Crystal	Space group	Case	Method	Result	experiment
CsKCa2F6	Fm-3m	no spin	r²SCAN	mean atomic volume 17.9 A^3/atom	-
cesium tellurite	P-3, #147	-	HSE06	calculated band gap 4.73 eV	-
S4O5F8	P1	-	PBE+D3	formation energy from the elements -1.49 eV atom⁻¹	-
K2LiNbO4	I-4, #82	-	HSE06	calculated minimum direct band gap 6.08 eV	-
BeCu2O3	I-4m2, #119	-	r²SCAN	theoretical density 5.46 g/cc; energy above the lowest-energy combination of other phases 28 meV/atom; atomization energy per atom 4.82 eV atom⁻¹	-
3R-silver aluminate	-	-	AFQMC on cohesion (with the RPA's size correction)	auxiliary-field QMC cohesive energy E_coh 5.17 eV atom⁻¹; correlation share of E_coh 39 %	-
vacancy-ordered double perovskite Cs2PbCl6	Fm-3m	-	r²SCAN+U	mean atomic volume 32.8 A^3/atom	volume = 31.57 Å³/atom (diffraction)
Co9La2Ni8	R-3m, #166	-	r²SCAN	mean atomic volume 12.9 A^3/atom	-
ThTe	P63/mmc	-	r²SCAN	theoretical density 9.43 g/cc; atomization energy per atom 5.27 eV atom⁻¹; electronic density of states at the Fermi level N(EF) 0.88 per eV per atom	ThTe (CsCl type, Pm-3m): density = 10.63 g/cm³ (X-ray density)
Mo3S4Se2	Cmcm, #63	-	r²SCAN	negative of the reaction energy for O2 uptake 4.11 eV per molecule; first-step O2 uptake by mass 7.7 %	-
MgMn3O4	P-4m2, #115	-	PBE	mean atomic volume 12.6 A^3/atom	-
GdYb2Mg2	I4/mmm	-	PBE	formation energy from the elements -0.06 eV atom⁻¹	-
ClOZr2	P-3m1, #164	-	r²SCAN+rVV10	mean atomic volume 18.8 A^3/atom	-
Li2MgSnSe4	I-4	-	HSE06	calculated minimum direct band gap 2.81 eV	Li2MgSnSe4 (orthorhombic diamond-like, Pmn21): band gap = 2.62 eV (powder, 300 K, UV-vis-NIR diffuse reflectance)
praseodymium orthovanadate	I41/amd, #141	-	r²SCAN	mean atomic volume 14.8 A^3/atom	-
CeNiSi2	Cmcm, #63	-	PBE	theoretical density 6.23 g/cc; energy above the lowest-energy combination of other phases -46 meV/atom; atomization energy per atom 5.39 eV atom⁻¹; electronic density of states at the Fermi level N(EF) 1.00 per eV per atom	density = 6.12 g/cm³ (CeNiSi2 type, X-ray density, X-ray diffraction)